ZrTa2TiSi4 (Pmmm), under 6 GPa pressure / DFT (PBE) / average volume per atom 15.5 Å³/atom
MgHg5S3Se3 (P3m1) / SevenNet-0 (machine-learned potential) / modulus of rigidity (Hill average) 11.49 GPa / Young's modulus E in the Hill approximation 31.76 GPa / second-order elastic constant C11 60.70 GPa / second-order elastic constant C12 38.66 GPa / second-order elastic constant C13 32.88 GPa / second-order elastic constant C33 71.90 GPa
W2TiVO8 (Immm), ε_biax = -2.4% in the (001) plane / PET-OMat-S (machine-learned potential) (remark: not the ground state; doubtful: it relaxed to a cell whose proportions differ from the given one's by over 8%) / average volume per atom 11.1 Å³/atom
cobalt aluminide (P2_13), shear strain of +2.4% between the [110] and [001] directions / DFT (PBEsol) / DOS near EF (about ±0.2 eV) 0.776 states/eV per atom / elastic strain energy 1.837 meV per atom / shear stress component 2.046 GPa
RbLuTi2O6 (Amm2), on the lattice of KLuTi2O6 / hybrid DFT (HSE06) / calculated band-gap energy 3.92 eV
Mg2CdZn3O6 (Pmmm) / DFT (r2SCAN) / largest O–ligand distance in the first coordination shell 2.303 Å
ZrHfS4 (R-3m) / PET-OMat-S (machine-learned potential) / average volume per atom 19.3 Å³/atom
HfZr3O8 (I-42m), ε_biax = -2.4% in the (001) plane / PBE0 / calculated lowest direct band-gap energy E_dir 6.812 eV
calcite-type ScBO3 (R-3c) / DFT (PBE) / average volume per atom 10.3 Å³/atom [experimental value: volume = 9.93 Å³/atom (diffraction)]
SnPtSe4 (P2/m), +1% biaxial strain in the (100) plane / rev-vdW-DF2 / average volume per atom 23.3 Å³/atom
Li2CdMnF7 (Imma) / PBE+U / largest local spin magnetic moment μ_spin 3.820 Bohr magnetons
C40 CrSi2 (P6222), at 4.5 GPa / DFT (PBEsol) (remark: without LO-TO splitting) / highest phonon wavenumber at q = 0 (without LO–TO splitting) 498 cm^-1 [experimental value: CrSi2 (P6422) at ambient pressure: highest zone-centre phonon = 456 cm⁻¹ (single crystal, 295 K, circularly polarised Raman)]
Mo3Ti4N7 (C2/m) / WC / formation enthalpy -1.55 eV per atom
ZrPtSi (F-43m) / DFT (PBEsol) / average volume per atom 18.6 Å³/atom [experimental value: ZrPtSi (Pnma): volume = 16.17 Å³/atom (295 K, diffraction)]
Ta2Nb3C5 (R-3m) / DFT (LDA) / average volume per atom 10.8 Å³/atom
Rb8GaNbO8 (C2/m) / DFT (PBE) / density 3.790 g/cm³ / ⟨dNN⟩ 2.299 Å / lattice parameter a 12.52 Å / cell parameter along the b axis 5.517 Å / unit-cell parameter c 12.37 Å / angle β between the conventional lattice vectors a and c 91.31 deg